When ordered In0.5Ga0.5Bi (P-4m2, No. 115) is calculated with TPSS (remark: doubtful: it includes the strain energy of another functional's geometry), the formation energy from the elements is 0.02 eV per atom.

We ran SevenNet-0 (machine-learned potential) on Nb4SiCN2 (C2/m, No. 12) and found that its polycrystalline shear modulus in the Voigt-Reuss-Hill approximation is 65.27 GPa and its polycrystalline Young's modulus (Hill) is 173.3 GPa.

When Cs2InYBr6 (Fm-3m, No. 225) (with the lattice vectors of Cs2NaYBr6) is calculated with r²SCAN+SOC, the lowest q = 0 optical phonon frequency ν_opt (minus sign if imaginary) is -39.50 1/cm.

We ran DFT-PBE on Cu3Au-type La3In ((110) biaxial strain, ε = +1%) and found that its ρ is 6.660 g/cm^3, its average nearest-neighbor distance is 3.564 Å, its shortest La–X distance (X in the first shell) is 3.564 Å, its largest La–ligand distance in the first coordination shell is 3.626 Å and its out-of-plane strain ε⊥ for the (110) orientation is -0.741 %.

When silver sulphide (P2_1/m, No. 11) is calculated with DFT-PBEsol, the structural energy difference relative to the Cmcm form is 0.42 meV atom⁻¹.

We ran PBE+D3(BJ) on a 2D sheet of ordered In0.5Ga0.5S (with the lattice vectors of InGaSe2) (remark: doubtful) and found that its E_vac − E_VBM is 6.20 eV.

We ran rev-vdW-DF2 on Ge3Br2I4 (P-3m1, No. 164) and found that its hole effective mass mh* harmonically averaged over directions is 1.412 m₀.

We ran DFT-PBEsol on a 2D sheet of manganese phosphorus triselenide (remark: doubtful: it includes the strain energy of another functional's geometry) and found that its formation energy from the elements is -0.17 eV per atom.

When TaSiC2 (P3m1, No. 156) (P3m1-type order, 38% pairs of dissimilar atoms) is calculated with SevenNet-0 (machine-learned potential), the transverse wave speed cT in a polycrystalline solid is 2.995 km s⁻¹ and the Debye temperature from elastic constants is 435.2 K.

We ran DFT-PBE on MnNiP (P-62m, No. 189) ((0001) biaxial strain, ε = +0.8%) and found that its volume is 11.5 Å³/atom.

We ran DFT-PBEsol on C15 NbCr2 ((111) biaxial strain, ε = +2%) and found that its volume is 13.8 Å³/atom. In the lab, unstrained NbCr2 (Fd-3m) shows a volume of 14.13 Å³/atom (diffraction).

When 2H-zinc(II) selenide is calculated with PET-OMat-S+D3(BJ) (machine-learned potential), the lowest q = 0 optical phonon frequency ν_opt (minus sign if imaginary) is 50.49 1/cm.

We ran HSE06@PBE on h-boron nitride (P6_3/mmc, No. 194) ((0001) biaxial strain, ε = -3%) and found that its calculated Eg^dir is 5.086 eV. Measurements on BN (hexagonal layered, P63/mmc) find a smallest direct gap of 6.36 eV (film, 300 K, photocurrent excitation spectroscopy).

When Sn3CGe2 (Cm) is calculated with DFT-PBE (remark: doubtful: it includes the strain energy of another functional's geometry), the formation energy from the elements is 0.49 eV per atom.

When wurtzite aluminum nitride (under 10 GPa pressure) is calculated with PW91, the volume is 10.2 Å³/atom. In experiments on AlN (P63mc) at ambient pressure, the volume is 10.43 Å³/atom (diffraction).

We ran PBE+D3(BJ) on AuCl (P42/ncm) and found that its lowest q = 0 optical phonon frequency ν_opt (minus sign if imaginary) is 26.61 1/cm, its mean high-frequency relative permittivity is 5.382 and its directionally averaged long-wavelength refractive index is 2.320.